Calculated properties

monoclinic lithium carbonate, biaxial ε_∥ = -1.5%, (100) plane; DFT (PBE); E(ε) − E(0) 1.749 meV atom⁻¹; avg. in-plane stress (+ = tension) -1.482 GPa
lithium aluminate [P3m1]; DFT (PBE); unit-cell parameter a 3.065 Å; lattice constant c 5.050 Å; ρ_calc 2.664 g/cm^3; mean nearest-neighbour distance 1.783 Å; minimum Al–neighbor distance d_min 1.691 Å; vs experiment: LiAlO2 (γ, P41212): density 2.615 g/cm³
ordered GaSe0.5S0.5 [P-6m2], P-6m2 chemical order, 33% hetero-pairs; PBE+D3(BJ); average volume per atom 23.1 Å3/atom
barium iron germanide BaFeGe [Pnma]; DFT (PBE); maximum atom-resolved spin moment 2.170 μB
tantalum germanide TaGe [F-43m]; DFT (PBEsol); ρ_calc 8.683 g/cm^3; mean nearest-neighbour distance 2.507 Å; unit-cell parameter a 5.789 Å; mean bond length between the Ta site and its 4 nearest neighbours 2.507 Å
intermetallic AlCu [R-3m], fixed PtCu cell; DFT (PBE); mean nearest-neighbour distance 2.616 Å; mean bond length between the Al site and its 12 nearest neighbours 2.747 Å
ordered Hg0.5Zn0.5Se [P3m1], biaxial ε_∥ = -0.8%, (10-10) plane; DFT (PBEsol); average volume per atom 25.4 Å3/atom
CuInSiO4 [I212121], at 3 GPa; DFT (PBEsol); average volume per atom 11.4 Å3/atom
trigonal Te [P3121], +1% biaxial strain in the (0001) plane; PBE+D3(BJ); average volume per atom 32.2 Å3/atom; vs experiment: unstrained Te (P3121): volume 33.99 Å³/atom (diffraction)
ordered Ga0.5Al0.5N [R3m]; DFT-LDA; m_h* (harmonic average over directions) 0.519 m0
PbCdTe2 [Pmn21]; DFT-LDA (remark: doubtful); CBM effective mass 0.59 m0
ordered Ge1.5Si1.5N4 [P-6], biaxial ε_∥ = +1%, (0001) plane; DFT (PBE); E(ε) − E(0) 3.251 meV atom⁻¹; avg. in-plane stress (+ = tension) 4.431 GPa